First-principles data

CuSn2 in Pnma by PET-MAD-S 1.6 (machine-learned potential) -> average volume per atom 21 Å^3/atom
Cu2 Fe1 Mn1 Te4 in #111 by WC (remark: not the ground state) -> average volume per atom 23 Å^3/atom
ordered Hg0.6Zn0.4Se0.4Te0.6 in #8 by PET-OMAD-S (machine-learned potential) -> average volume per atom 29 Å^3/atom
ordered FrZn0.5Cd0.5Sb0.75As0.25 in #44 by LC-ωPBE -> average volume per atom 37 Å^3/atom
Li3AgLu4Te8 in P-3m1 by SCAN+rVV10 -> average volume per atom 27 Å^3/atom
Be1 O1 Se1 in #198 by r2SCAN -> average volume per atom 12 Å^3/atom
Cu1 O1 S2 Sr2 in #71 by PBEsol -> average volume per atom 20 Å^3/atom
Al6 As1 N4 P1 in #8 by MACE-MPA-0 (machine-learned potential) -> average volume per atom 14 Å^3/atom
K1 O4 Rb2 Tc1 in #82 by SevenNet-l3i5 (machine-learned potential) -> average volume per atom 21 Å^3/atom
Au1 Ba1 Sc1 Te3 in #63 by optPBE-vdW -> average volume per atom 31 Å^3/atom
Te3 Zr1 in #11 by LDA -> average volume per atom 28 Å^3/atom; vs experiment: volume = 28.95 Å³/atom (293 K, diffraction)
NiTi in I4/mmm by EAM (force field) (remark: doubtful) -> average volume per atom 14 Å^3/atom; vs experiment: NiTi (P21/m): volume = 13.73 Å³/atom (diffraction)
Ge4 Mo1 V1 in #67 by BEEF-vdW -> average volume per atom 15 Å^3/atom
Cd3 S1 Se1 Te1 in #186 by Stillinger-Weber (force field) -> average volume per atom 29 Å^3/atom
MgZnSe2 in Cmmm by PET-OMAD-S (machine-learned potential) -> average volume per atom 25 Å^3/atom
Rh6 Sc1 Zr5 in #65 by r2SCAN -> average volume per atom 18 Å^3/atom
Fe1 Ir4 Ta3 in #65 by PET-OMat-S (machine-learned potential) -> average volume per atom 15 Å^3/atom
2H-SnS2 in #164 by PET-MAD-S 1.6+D3(BJ) (machine-learned potential) -> average volume per atom 23 Å^3/atom
Ba1 Mn1 P2 Se8 in #147 by SevenNet-l3i5 (machine-learned potential) -> average volume per atom 27 Å^3/atom
Cu2LaSbO2SSe in Imm2 by PBEsol -> average volume per atom 16 Å^3/atom
ZrCuGaSe3 in Cmcm by PBEsol -> average volume per atom 21 Å^3/atom
In3 Ir2 Rh1 Ti3 in #189 by PBEsol -> average volume per atom 17 Å^3/atom
F3 Li3 O3 W1 in #146 by PBEsol -> average volume per atom 10 Å^3/atom
Al3 Ir1 Ru2 Sc3 in #189 by PET-OMat-S (machine-learned potential) -> average volume per atom 17 Å^3/atom